{"formula": "InCdPSe", "sg": "R3m, no. 160", "xc": "r²SCAN", "elastic Debye temperature [K]": 240.9}
{"formula": "SnAg₅", "sg": "C2, no. 5", "xc": "r²SCAN", "formation energy [eV/atom]": 0.01}
{"formula": "Zr₆CB₅", "sg": "P4/mmm, no. 123", "xc": "SevenNet-l3i5 (machine-learned potential)", "lowest optical phonon at the zone centre (negative if imaginary) [cm⁻¹]": 61.28}
{"formula": "AlZnSc₂", "sg": "Pmma, no. 51", "xc": "SevenNet-0 (machine-learned potential)", "lowest optical phonon at the zone centre (negative if imaginary) [cm⁻¹]": 23.77}
{"formula": "SiGe3S6Se2", "sg": "P1", "xc": "r2SCAN+D3(BJ)", "mean electron effective mass [m_e]": 0.74}
{"formula": "Ag3PS4", "sg": "Pmn21", "case": "+1% biaxial strain in the (100) plane, other dimensions held", "xc": "evGW0@r2SCAN", "calculated smallest direct gap [eV]": 2.125, "observed": "unstrained Ag3PS4 (Pmn21): optical gap 2.43 eV (at room temperature, by diffuse reflectance)"}
{"formula": "HfRh2Zn", "sg": "Fm-3m", "xc": "MS0", "volume [Å³/atom]": 14.8}
{"formula": "HfBa₂S₂Se₂", "sg": "I4/mmm, no. 139", "xc": "PBEsol", "remark": "without LO-TO splitting", "highest zone-center phonon frequency [cm-1]": 359}